Within r2SCAN, monoclinic SrPbCu4O6 (space group C2/m, No. 12) is found to have an average volume per atom of 13.5 Å³/atom. tetragonal PbMg4Se2Te3 (space group I-4m2, No. 119) was studied in PBEsol, where its E_form equals -0.80 eV atom⁻¹. Ag3VSe4 (space group P-42m) was studied in PBE0 (remark: doubtful: it includes the strain energy of another functional's geometry), where its configurational energy (P-43m ordering taken as zero) equals 56.76 meV per atom. hexagonal Sc3AuGa3Ge2 (space group P-62m, No. 189) (with the lattice vectors of Sc3NiGa3Ge2) was studied in MACE-MPA-0 (machine-learned potential), where its polycrystalline shear modulus in the Voigt-Reuss-Hill approximation equals 48.93 GPa, its Hill-averaged Young's modulus equals 131.8 GPa, its C11 equals 190.2 GPa, its C12 equals 124.7 GPa, its C13 equals 113.8 GPa and its C33 equals 210.6 GPa. hexagonal GdPd2In3 (space group P6/mmm, No. 191) was studied in PBEsol, where its D(E) averaged from about 0.2 eV below to about 0.2 eV above E_F equals 0.609 states/eV per atom, its spin polarization P close to the Fermi level equals -31.17 % and its largest on-site spin moment equals 7.013 μ_B. Within r2SCAN, rhombohedral Nb6W (space group R-3, No. 148) is found to have a theoretical band-gap energy of 0.00 eV. Within PBEsol, D019 Fe3Ga (biaxial ε_∥ = +3%, (0001) plane) is found to have an average volume per atom of 12.0 Å³/atom. As measured, unstrained Fe3Ga (Pm-3m) has a volume of 12.45 Å³/atom (diffraction). Within MACE-MPA-0 (machine-learned potential), tetragonal NpRh2Ge2 (space group I4/mmm, No. 139) (uniaxial strain ε = +1.5% along [001]) is found to have an average volume per atom of 17.9 Å³/atom.